Calculated properties

We ran optB88-vdW on WCo3 in Pm-3m and found that its elastic constant C12 is 205.4 GPa, its elastic constant C44 is 186.8 GPa, its largest on-site spin moment is 0.285 μ_B, its ν_VRH is 0.271, its longitudinal acoustic velocity (polycrystalline average) is 6.081 km/s and its transverse sound velocity v_t of the polycrystalline aggregate is 3.410 km/s.

We ran GGA-PBEsol on Cu in Fm-3m (remark: doubtful) and found that its elastic constant C12 is 144.4 GPa, its ν_VRH is 0.341 and its longitudinal acoustic velocity (polycrystalline average) is 5.110 km/s. As measured, it has a C12 of 121.6 GPa (fcc, 300 K, resonant ultrasound spectroscopy), a Poisson's ratio of 0.34 (polycrystal, 295 K) and a longitudinal speed of sound of 4.6 km/s (commercially pure copper M2).

We ran GGA-PBEsol on N2RuZr in P4/mmm and found that its elastic constant C12 is 310.4 GPa, its elastic constant C13 is 139.2 GPa, its elastic constant C33 is 596.6 GPa, its elastic constant C44 is 36.56 GPa, its largest on-site spin moment is 0.347 μ_B and its ν_VRH is 0.368.

We ran GGA-PBEsol on CoOSeZn in P3m1 and found that its elastic constant C12 is 73.12 GPa, its elastic constant C13 is 67.27 GPa, its elastic constant C33 is 170.9 GPa, its elastic constant C44 is 11.21 GPa, its ν_VRH is 0.417 and its longitudinal acoustic velocity (polycrystalline average) is 4.293 km/s.

We ran GGA-PBEsol on L12 Fe3Ni and found that its elastic constant C12 is 147.1 GPa, its elastic constant C44 is 153.5 GPa, its largest on-site spin moment is 1.814 μ_B, its ν_VRH is 0.269, its longitudinal acoustic velocity (polycrystalline average) is 5.928 km/s and its transverse sound velocity v_t of the polycrystalline aggregate is 3.333 km/s.

When fcc Co is calculated with GGA-PBEsol, the elastic constant C12 is 192.4 GPa, the elastic constant C44 is 162.1 GPa, the largest on-site spin moment is 1.613 μ_B, the ν_VRH is 0.293, the longitudinal acoustic velocity (polycrystalline average) is 6.419 km/s and the transverse sound velocity v_t of the polycrystalline aggregate is 3.472 km/s. Measurements on it find a C12 of 160 GPa (298 K), a C44 of 92 GPa (298 K) and a Poisson's ratio of 0.337 (β (fcc), 298 K). Measurements on Co (P63/mmc) find a longitudinal speed of sound of 5.732 km/s. Measurements on Co (cubic close-packed (fcc), nanocrystalline, Fm-3m) find an ordered moment of 1.8 μB (film, 21.6 nm, for Co, 300 K, SQUID magnetometry). Measurements on Co (hcp, P63/mmc) find a transverse speed of sound of 3037 m/s (polycrystal).

When CaFeO2 in P4/mmm is calculated with GGA-PBEsol, the elastic constant C12 is 89.40 GPa, the elastic constant C13 is 57.95 GPa, the elastic constant C33 is 170.8 GPa, the elastic constant C44 is 60.50 GPa, the largest on-site spin moment is 2.553 μ_B and the ν_VRH is 0.230.

When CoGe in Pm-3m is calculated with GGA-PBEsol, the elastic constant C12 is 156.6 GPa, the elastic constant C44 is 37.15 GPa, the largest on-site spin moment is 0.695 μ_B, the ν_VRH is 0.412, the longitudinal acoustic velocity (polycrystalline average) is 4.889 km/s and the transverse sound velocity v_t of the polycrystalline aggregate is 1.891 km/s.

When Fe in Fm-3m is calculated with GGA-PBEsol, the elastic constant C12 is 235.0 GPa and the elastic constant C44 is 269.6 GPa.

When CoRu2Sn in Fm-3m is calculated with rev-vdW-DF2, the elastic constant C12 is 169.4 GPa, the elastic constant C44 is 91.35 GPa, the largest on-site spin moment is 1.668 μ_B, the ν_VRH is 0.345, the longitudinal acoustic velocity (polycrystalline average) is 5.176 km/s and the transverse sound velocity v_t of the polycrystalline aggregate is 2.516 km/s.

We ran GGA-PBEsol on Ni in Fm-3m and found that its elastic constant C12 is 183.1 GPa, its elastic constant C44 is 148.8 GPa and its largest on-site spin moment is 0.653 μ_B. In the lab, Ni (Fm-3m) shows a C12 of 147 GPa (cubic, single crystal, 298 K), a C44 of 125 GPa (fcc) and an ordered moment of 0.62 μB (for Ni, neutron scattering).

When L12 PtNi3 in Pm-3m is calculated with GGA-PBEsol, the elastic constant C12 is 194.5 GPa, the elastic constant C44 is 143.2 GPa, the largest on-site spin moment is 0.720 μ_B, the ν_VRH is 0.309, the longitudinal acoustic velocity (polycrystalline average) is 5.338 km/s and the transverse sound velocity v_t of the polycrystalline aggregate is 2.807 km/s.

When O2Sn in P3_221 is calculated with GGA-PBEsol, the elastic constant C12 is 13.34 GPa and the elastic constant C13 is 7.24 GPa.

When Mn in Im-3m is calculated with GGA-PBE (remark: not the ground state), the elastic constant C12 is 238.9 GPa, the elastic constant C44 is 141.7 GPa and the largest on-site spin moment is 0.833 μ_B. In experiments on Mn (γ), the ordered moment is 2.3 μB (for Mn, antiferromagnetic state).

When cubic CrN is calculated with revPBE (remark: not the ground state), the elastic constant C12 is 118.3 GPa, the elastic constant C44 is 105.7 GPa, the largest on-site spin moment is 2.266 μ_B, the ν_VRH is 0.264, the longitudinal acoustic velocity (polycrystalline average) is 7.672 km/s and the transverse sound velocity v_t of the polycrystalline aggregate is 4.345 km/s. Measurements on it find an ordered moment of 2.4 μB (for Cr, in the orthorhombic phase below the Néel point, by neutron diffraction). Measurements on CrN (Fm-3m) find a Poisson's ratio of 0.22 (film).

When Heusler MnNi2Si is calculated with GGA-PBE, the elastic constant C12 is 179.0 GPa, the elastic constant C44 is 68.52 GPa, the largest on-site spin moment is 3.316 μ_B and the ν_VRH is 0.436.